First-principles data

compound; space group; case; theory; computed VBM–CBM gap [eV]; experiment
NbSTe; F-43m; -; PBEsol+DMFT; 0.0; -
R-niobium pentoxide; C2/m, no. 12; -; GW (G0W0@r2SCAN); 3.6; Nb2O5 (amorphous): band gap 3.4 eV
hexagonal Ti3Ni3Si2Ge; P-6, no. 174; on the lattice of Ti3Pd3Si2Ge; HSE; 0.0; -
RbScHf2O6; P4/mmm; -; HSE; 3.0; -
ReSTe; Cm; -; HSE; 0.0; -
orthorhombic Ir6CdAl5; Cmmm, no. 65; -; MS-B86bl; 0.0; -
orthorhombic BaSr4Ca; Amm2, no. 38; -; GGA-PBEsol; 0.0; -
monoclinic C28H18N2O2; P21/c, no. 14; at 3 GPa; HSE06+D3(BJ); 0.8; C28H18N2O2 (P21/c): optical gap 1.7 eV (film, UV-vis absorption edge)
trigonal SnMo2S5Te; P3m1, no. 156; -; rMS-RPBEl; 0.0; -
orthorhombic ordered BaHf0.5Zr0.5F6; C222, no. 21; +1% biaxial strain in the (100) plane; HSE; 8.8; -
triclinic PdNiSn6; P-1, no. 2; -; HSE; 0.0; -
Sc2Ge2O7; Fd-3m; -; r²SCAN; 4.3; -